Simulation summary

Task: estimate the PBE result for half-Heusler NiMnSb.
Answer: density of states within about 0.2 eV of the Fermi level 0.250 states/eV per atom, mean Fermi velocity 7.983 10⁵ m/s, spin polarisation near the Fermi level 94.44 % and largest spin moment on one atom 3.690 μB
Experiment gives it an ordered moment of 3.79 μB (for Mn, 15 K, polarized neutron scattering).